Simulation summary

Calculations on orthorhombic Ca2Si [Pnma] with WC (remark: without LO-TO splitting) yield a highest phonon wavenumber at q = 0 (without LO–TO splitting) of 264 cm⁻¹.
With SevenNet-l3i5 (machine-learned potential), we obtain for Ru3NiGeSi3 [Pm] (remark: without LO-TO splitting) a highest phonon wavenumber at q = 0 (without LO–TO splitting) of 402 cm⁻¹.
With Tersoff (force field), we obtain for SiGe [Pmna] (+4.5% shear strain between [100] and [010]) (remark: without LO-TO splitting) a highest phonon wavenumber at q = 0 (without LO–TO splitting) of 518 cm⁻¹. In experiments on Si0.5Ge0.5 (diamond-type random alloy, Fd-3m), the highest zone-centre phonon is 490 cm⁻¹ (film, 300 K, Raman scattering).
Calculations on CsKBrI [P4mm, #99] ((100)-plane biaxial strain: -2%) with PBEsol (remark: without LO-TO splitting) yield a highest phonon wavenumber at q = 0 (without LO–TO splitting) of 97 cm⁻¹.
Calculations on LaHg2 [P6/mmm] (-3% biaxial strain in the (0001) plane) with PET-OMat-S (machine-learned potential) (remark: without LO-TO splitting) yield a highest phonon wavenumber at q = 0 (without LO–TO splitting) of 126 cm⁻¹.
With PET-OMat-S (machine-learned potential), we obtain for VHf2NbO8 [Cmm2, #35] (remark: without LO-TO splitting) a highest phonon wavenumber at q = 0 (without LO–TO splitting) of 776 cm⁻¹.
With optB86b-vdW, we obtain for ZrSiO4 [F-43m, #216] (remark: without LO-TO splitting) a highest phonon wavenumber at q = 0 (without LO–TO splitting) of 1043 cm⁻¹. Experiment gives ZrSiO4 (zircon, tetragonal, I41/amd) a highest zone-centre phonon of 1008 cm⁻¹ (Raman spectroscopy).
With PET-OMAD-S (machine-learned potential), we obtain for Ga2PAs [P3m1, #156] (remark: without LO-TO splitting) a highest phonon wavenumber at q = 0 (without LO–TO splitting) of 336 cm⁻¹.
Calculations on WTiS2Te2 [P-6m2, #187] with rVV10 (remark: without LO-TO splitting) yield a highest phonon wavenumber at q = 0 (without LO–TO splitting) of 386 cm⁻¹.
Calculations on Zn2CdO3 [Cmc2_1, #36] ((001)-plane biaxial strain: +2%) with PET-OMat-S+D3(BJ) (machine-learned potential) (remark: without LO-TO splitting) yield a highest phonon wavenumber at q = 0 (without LO–TO splitting) of 503 cm⁻¹.
With PBEsol, we obtain for NaZnP [P4/nmm, #129] (+3% axial strain along [001] at fixed cross-section) (remark: without LO-TO splitting) a highest phonon wavenumber at q = 0 (without LO–TO splitting) of 286 cm⁻¹.
With LDA, we obtain for wurtzite InSb (remark: without LO-TO splitting) a highest phonon wavenumber at q = 0 (without LO–TO splitting) of 180 cm⁻¹. As measured, InSb (zinc blende, F-43m) has a highest zone-centre phonon of 180 cm⁻¹ (Raman spectroscopy).